* monoclinic WO3 in P21/c, +1.6% biaxial strain in the (001) plane: PBEsol (remark: doubtful) average electron effective mass 0.34 m_0 [measured: unstrained WO3 (P21/c): electron mass 0.9 m_e (298 K, approximate value)]
* monoclinic GeIn2O7Si in Cm, #8, +1.5% biaxial strain in (100), no Poisson relaxation: MACE-MPA-0 (machine-learned potential) strain energy 5.122 meV/atom, average in-plane stress (tensile positive) 4.113 GPa
* orthorhombic F6Pb2Zn in Immm, #71: LDA mean atomic volume 14.2 Å^3/atom
* zinc-blende SeZn, [111] axis strained uniaxially by -1%: B3PW91 calculated band-gap energy 2.51 eV [measured: unstrained SeZn (F-43m): band gap 2.7 eV (bulk)]
* monoclinic CuMgO2 in Cm, #8: PBE mean distance d_avg of the 4 nearest atoms from the Cu site 1.987 angstrom
* trigonal AlGaIn2N4 in P3m1, #156, +0.5% isotropic strain within the (0001) plane: GFN1-xTB (tight binding) mean atomic volume 15.1 Å^3/atom
* rhombohedral CoMn2MoO6 in R3, #146: PBE+U total magnetic moment per atom 1.30 Bohr magnetons per atom
* rhombohedral Na3S3SbSe in R3m, #160: GW (G0W0@PBE) calculated Eg (direct) 3.238 eV
* Pd3AuCu4 in Pmm2, -1% uniaxial strain along [001]: PBEsol strain energy 0.719 meV/atom
* orthorhombic CrO3Y in Pnma, #62: PBEsol (remark: not the ground state) max. atomic spin moment ms 2.985 μ_B [measured: ordered moment 2.45 μB (orthorhombic perovskite, for Cr, 12 K, neutron powder diffraction)]
* tetragonal O2Zr, [110] axis strained uniaxially by +3%: PBE (remark: doubtful) hole effective mass (harmonic mean over directions) 1.401 m_0
* zinc-blende AlAs in F-43m: HSE06@PBE calculated Eg (direct) 2.538 eV [measured: smallest direct gap 3.03 eV (zinc blende, 300 K)]
* rhombohedral Cl3Ge2Mg2N3 in R3, #146: HSE06 calculated Eg (direct) 3.114 eV
* B1 MgO: LDA mean atomic volume 9.2 Å^3/atom [measured: volume 9.35 Å³/atom (300 K, diffraction)]
* tetragonal Ba2O6PbRu in P4/mmm, #123: MACE-MPA-0 (machine-learned potential) ΔHf -1.83 eV/atom
* tetragonal ordered Ge0.2Si0.8C in I-4, #82: PET-MAD-S 1.6+D3(BJ) (machine-learned potential) mean atomic volume 10.5 Å^3/atom